DFT results

formula; space group; system; functional; remark; result; measured
hcp In; P63/mmc; -; DFT (PBEsol); -; atomic volume 25.7 A^3/atom; In (I4/mmm): volume = 25.49 Å³/atom (diffraction)
PtPdIn; C2/m; (010) surface, 8.2 Å film; BLYP; -; average DOS within approximately ±0.2 eV of the Fermi level 0.448 states/eV per atom; -
Fe12B5Si; Immm, No. 71; neutral point defect Si_{Fe} (14-fold site), 36-atom cell; DFT (r2SCAN); doubtful: the cells may differ in a second way, such as a distortion that only some of them made, so their differences needn't come from the stated change; "average DOS within approximately ±0.4 eV of the Fermi level 0.525 states/eV per atom; near-EF spin polarization -33.54 %; net spin magnetization integrated over the cell 52.05 μ_B; maximum local spin moment 2.732 μ_B"; -
FeTa5; P4/mmm, No. 123; (101) slab, 9.1 Å film; DFT (PBEsol); -; magnetic moment 0.01 μB per atom; -